Simulation summary

compound  symmetry  system  theory  remark  formation enthalpy [eV atom⁻¹]  experimental value
Cr2C  I4/mcm  -  r²SCAN+rVV10  -  0.17  -
cubic Ta3Rh  Pm-3n  -  MACE-MPA-0 (machine-learned potential)  -  -0.32  -
trigonal In4Sb  P-3m1  -  rSCAN  doubtful: it includes the strain energy of another functional's geometry  0.07  -
V2IrRh  Cmmm  1 + 1 superlattice  r²SCAN+SOC  -  -0.52  -
trigonal Y2InGaC2O2  P3m1  m/n superlattice, m = 2, n = 2  DFT (LDA)  doubtful: it includes the strain energy of another functional's geometry  -1.39  -
trigonal ScTiCuAl3  P3m1  m/n superlattice, m = 1, n = 1  hybrid DFT (HSE06)  doubtful: it includes the strain energy of another functional's geometry  -0.41  -
trigonal CV2  P-3m1  -  rev-vdW-DF2  doubtful: it includes the strain energy of another functional's geometry  -0.52  CV2 (phase not stated): formation enthalpy -147.28 kJ/mol (298 K)
A15 Mo3Ga  -  -  DFT (r2SCAN)  -  -0.19  formation enthalpy -66.4 kJ/mol (powder, high-temperature direct synthesis calorimetry)
monoclinic Mg2SnSiN4  Cm  m/n superlattice, m = 1, n = 1  PET-OMAD-S+D3(BJ) (machine-learned potential)  -  -0.84  -
tetragonal SrNi2GaSi  P4/nmm  -  DFT-PBEsol  -  -0.51  -
Ag2ScAlO4  P2/m  3 + 3 superlattice  MACE-MPA-0 (machine-learned potential)  -  -2.22  -
trigonal Ag4Au2InSn  P3m1  m/n superlattice, m = 2, n = 2  DFT (LDA)  -  0.04  -
CrB-type YGe  Cmcm  -  hybrid DFT (HSE06)  -  -1.00  -
Pt3PdCoNiSi6  Pm  -  DFT (r2SCAN)  -  -0.49  -
Sr2AgMg  P21/m  -  vdW-DF-cx  -  -0.18  -
monoclinic BaSrPb4  P2/m  m/n superlattice, m = 1, n = 1  DFT (LDA)  -  -0.50  -